DFT results

When a sheet of NbW3S8 (+1.2% uniaxial strain along a shortest lattice vector) is calculated with DFT (PBEsol), the E_vac − E_F is 5.82 eV.

We ran rev-vdW-DF2 on B2NP (space group #187) (lattice fixed to that of B2NAs) (remark: without LO-TO splitting) and found that its maximum zone-center phonon frequency (no LO-TO splitting) is 1152 cm-1.

When a 2D sheet of CrBr3 (chromium tribromide) is calculated with HSEsol, the largest single-site spin moment (m_max) is 3.071 μB.

We ran SevenNet-l3i5 (machine-learned potential) on W3NbGe2Si6 (space group #12) and found that its bulk elastic modulus is 205 GPa.

When lanthanum chromium germanide (LaCrGe3) (space group #194) (in the ferromagnetic phase) is calculated with DFT (r2SCAN), the total magnetic moment per atom is 0.37 μ_B/atom. When LaCrGe3 (hexagonal, P63/mmc) is measured, the saturation moment per atom is 0.25 μB.

We ran PET-OMat-S (machine-learned potential) on LaAlGe (lanthanum aluminum germanide) (space group #187) and found that its V/N is 23.7 Å3/atom. Measurements on LaAlGe (I41md) find a volume of 23.23 Å³/atom (diffraction).

When the Au-Cu-In compound Au3Cu5In8 (space group #164) is calculated with vdW-DF-cx, the ΔE_f is 0.00 eV/atom.

When In5GaSbAs5 (space group #8) is calculated with MACE-MPA-0 (machine-learned potential), the Debye characteristic temperature from elastic data is 218.8 K.

We ran DFT (r2SCAN) on PbAl2SnO6 (space group Fm-3m) and found that its computed electronic band gap is 0.00 eV.

When hafnium tin oxide (HfSn3O8) (space group #111) is calculated with SCAN, the conduction-band effective mass is 0.25 m0.

When Hf3S4Se2 (space group #164) is calculated with HSE06@PBE, the computed direct gap E_g,dir is 1.897 eV.

We ran PBE0@PBE on ordered In0.5Ga0.25Al0.25N (space group #6) ((010) biaxial strain, ε_∥ = +3%, ε_⊥ = 0) and found that its computed electronic band gap is 2.04 eV.